Within HISS, a (101)-oriented surface of Ti3FeRh2 (space group P4/mmm, no. 123) (5.6 Å slab) (remark: doubtful) is found to have a density of states within about 0.2 eV of the Fermi level of 0.350 states/eV per atom. A neutral missing Pb atom (VPb) (site 1 of 2) in Mg2Pb2SnS5 (space group R3m, no. 160) (simulation box of 30 atoms) was studied in HSE06, where its mean outward shift of the defect site's first shell of neighbours equals 0.166 Å and its largest shift of a host atom equals 0.685 Å. RuCo6 (space group R-3, no. 148) was studied in HSE06 (remark: doubtful: it includes the strain energy of another functional's geometry), where its formation energy equals -0.10 eV per atom. Within LDA, a nanosheet of Pb2HgO2Cl2 (space group C2/m, no. 12) (2 layers thick) is found to have an ionization potential of 6.02 eV. Within PBEsol, AgTeF6 (space group P-31c, no. 163) is found to have a density of states within about 0.4 eV of the Fermi level of 0.193 states/eV per atom. Within PET-OMat-S (machine-learned potential), a neutral B vacancy (site 1 of 3) in Mo2Ir3B5 (space group Imm2) (50-atom cell, from the pure elements) is found to have a formation energy of 1.31 eV. Within EAM (force field), a (001)-oriented surface of Ti3MoPt (space group Cmcm, no. 63) (4.4 Å slab) is found to have a surface energy of 1.65 J/m². Ta5NbN3 (space group R3, no. 146) was studied in r2SCAN, where its density of states within about 0.4 eV of the Fermi level equals 0.408 states/eV per atom. Within rVV10, Ca6SO2Cl6 (space group P-31m, no. 162) is found to have a formation energy of -2.64 eV per atom. A Ga-on-Si substitution (GaSi) in Ta2Co3Si (space group P63/mmc, no. 194) (1 out of 6) was studied in r2SCAN, where its substitution energy equals 1.29 eV. Sr2PdAg (space group P21/m, no. 11) was studied in PBEsol, where its density of states within about 0.4 eV of the Fermi level equals 0.475 states/eV per atom. Within r2SCAN, a (11-20)-oriented surface of Zr2Ni3CuGa2 (space group P3m1, no. 156) (8.2 Å slab) is found to have a mean distance to the nearest neighbour of 2.459 Å, a distance between the film's outermost nuclei of 6.264 Å and a shortest distance between two atoms of 2.352 Å. A Ga-on-Al substitution (GaAl) in Ag7Al (space group Fm-3m, no. 225) (1 out of 4) was studied in HSE12 (remark: doubtful), where its density of states within about 0.4 eV of the Fermi level equals 0.184 states/eV per atom. Within MS-B86bl, a (11-20)-oriented surface of ordered InP0.5As0.5 (space group P-6m2, no. 187) (7.7 Å slab) is found to have a work function of 5.33 eV. Within HSE06+D3(BJ), MoSSe (space group P3m1, no. 156) is found to have a computed widest gap near the Fermi level of 0.965 eV and a computed gap between filled and empty levels of 0.965 eV. In experiments on MoSSe (Janus 1H monolayer, P3m1), the optical gap is 1.75 eV (monolayer, 77 K, photoluminescence). Sc2CoSiGe (space group C2/m, no. 12) was studied in r2SCAN, where its mean distance from Co to its 4 nearest neighbours equals 2.325 Å. Within r2SCAN, a Cl-on-S substitution (ClS) in pyrite-type RuS2 (1 out of 16) is found to have a substitution energy of 1.26 eV. Sr5N2SeS (space group Cm, no. 8) was studied in PET-MAD-S 1.6 (machine-learned potential), where its volume equals 25.9 Å³ per atom. Within optPBE-vdW, a neutral Nb antisite on the vanadium site (Nb_V) in Nb2VAu2 (space group I4/mmm, no. 139) (simulation box of 25 atoms) is found to have a density of states within about 0.4 eV of the Fermi level of 0.720 states/eV per atom. Mg15PbGe8 (space group I-4m2, no. 119) was studied in LAK, where its density of states within about 0.4 eV of the Fermi level equals 0.244 states/eV per atom. Within r2SCAN, a neutral missing Au atom (VAu) (site 3 of 5) in Au5Ag (space group Amm2, no. 38) (36-atom supercell, Ag-rich conditions) is found to have a formation energy of 0.60 eV. ordered Ta0.5Nb0.5As0.5P0.5 (space group Cm, no. 8) was studied in r2SCAN, where its volume equals 16.7 Å³ per atom. ordered In0.8Ga0.2P0.8As0.2 (space group Imm2, no. 44) was studied in AM05, where its mean electron effective mass equals 0.05 electron masses. Within MACE-MPA-0 (machine-learned potential), In3Ga3P4Sb2 (space group Cm, no. 8) is found to have a bulk modulus of 59 GPa.